Calculated properties

formula; space group; case; functional; remark; result; experiment
Na4Mg4SbP3; Cm; -; AM05; doubtful: the gap is so narrow that the bands may be inverted; electron band mass 0.12 m0; -
MoVLi2O4; P-1, #2; -; DFT-r2SCAN; -; volume per atom 8.6 A^3/atom; -
orthorhombic germanium selenide; -; 2D sheet, 2 layers; rev-vdW-DF2; -; electron affinity 3.74 eV; GeSe (Pnma): electron affinity 4.27 eV (ionisation energy less the band gap)
germanium diselenide (110) surface; I-42d, #122; 8.5 Å film; DFT-PBE; -; IP 6.11 eV; -